DFT results

crystal	symmetry	case	measured	method	remark	result
barium strontium zinc fluoride BaSrZnF<sub>6</sub>	Imm2	-	-	G0W0+BSE	-	binding energy of the lowest direct exciton 1.611 eV; energy of the lowest bright exciton 7.035 eV; refractive index at 589 nm with excitons 1.554
Cl<sub>4</sub>Cs<sub>2</sub>F<sub>2</sub>Ge	I4/mmm	(001)-plane biaxial strain: +2%	-	HSE06+BSE	-	binding energy of the lowest direct exciton 1.883 eV; energy of the lowest bright exciton 3.486 eV; refractive index at 589 nm with excitons 1.726
hexagonal lanthanum oxide	P-3m1	-	refractive index 2.03 (at 589 nm, only one index listed)	HSE06+BSE	doubtful	binding energy of the lowest direct exciton 0.488 eV; refractive index at 589 nm with excitons 2.211
LuO<sub>8</sub>PSbY	I-4m2	cell parameters taken from YLuPAsO<sub>8</sub>	-	HSE06+BSE	doubtful	binding energy of the lowest direct exciton 0.914 eV; energy of the lowest bright exciton 4.528 eV; refractive index at 589 nm with excitons 1.876
ordered Na<sub>0.5</sub>K<sub>0.5</sub>In<sub>0.5</sub>Ga<sub>0.5</sub>F<sub>3</sub>	F-43m	-	-	HSE06+BSE	-	binding energy of the lowest direct exciton 0.978 eV; energy of the lowest bright exciton 4.266 eV; refractive index at 589 nm with excitons 1.833
ordered Sr<sub>0.5</sub>Ca<sub>0.5</sub>F<sub>2</sub>	Cmmm	-	-	G0W0+BSE	-	binding energy of the lowest direct exciton 1.715 eV; energy of the lowest bright exciton 8.781 eV; refractive index at 589 nm with excitons 1.452
BaSi6N8O	Imm2	-3.6% biaxial strain in the (001) plane	-	HSE06+BSE	-	binding energy of the lowest direct exciton 0.666 eV; energy of the lowest bright exciton 5.316 eV; refractive index at 589 nm with excitons 2.101
lithium orthotantalate	C2/m	(001)-plane biaxial strain: -2%	-	HSE06+BSE	-	binding energy of the lowest direct exciton 0.982 eV; refractive index at 589 nm with excitons 2.084
BO<sub>4</sub>Ta	F-43m	-	-	HSE06+BSE	-	binding energy of the lowest direct exciton 1.797 eV; energy of the lowest bright exciton 4.860 eV; refractive index at 589 nm with excitons 1.730
wolframite-type magnesium tungstate	P2/c	(001)-plane biaxial strain: +2%	unstrained MgWO4 (P2/c): refractive index 2.167 (at 1064 nm, greatest principal value, prisms)	HSE06+BSE	-	binding energy of the lowest direct exciton 1.039 eV; energy of the lowest bright exciton 4.075 eV; refractive index at 589 nm with excitons 2.174
ZnO2	Pa-3	-	-	HSE06+BSE	-	binding energy of the lowest direct exciton 1.326 eV; energy of the lowest bright exciton 3.209 eV; refractive index at 589 nm with excitons 1.945
ScAlWO6	P312	-	-	HSE06+BSE	-	binding energy of the lowest direct exciton 0.580 eV; energy of the lowest bright exciton 3.744 eV; refractive index at 589 nm with excitons 2.358
strontium mercury fluoride SrHgF<sub>4</sub>	P4/mmm	cell parameters taken from CaHgF<sub>4</sub>	-	HSE06+BSE	-	binding energy of the lowest direct exciton 1.366 eV; reflectance at 589 nm 6.709 %; refractive index at 589 nm 1.699
AgGaCl3Br	P1	+1% uniaxial strain along [100]	-	HSE06+BSE	-	binding energy of the lowest direct exciton 1.241 eV; energy of the lowest bright exciton 3.501 eV; refractive index at 589 nm with excitons 1.860
rubidium lead zinc fluoride Rb<sub>2</sub>PbZnF<sub>6</sub>	Fm-3m	-	-	HSE06+BSE	-	binding energy of the lowest direct exciton 1.460 eV; energy of the lowest bright exciton 4.857 eV; refractive index at 589 nm with excitons 1.703
BaAl2TiO6	R-3	-	-	HSE06+BSE	-	binding energy of the lowest direct exciton 1.473 eV; energy of the lowest bright exciton 3.780 eV; refractive index at 589 nm with excitons 1.964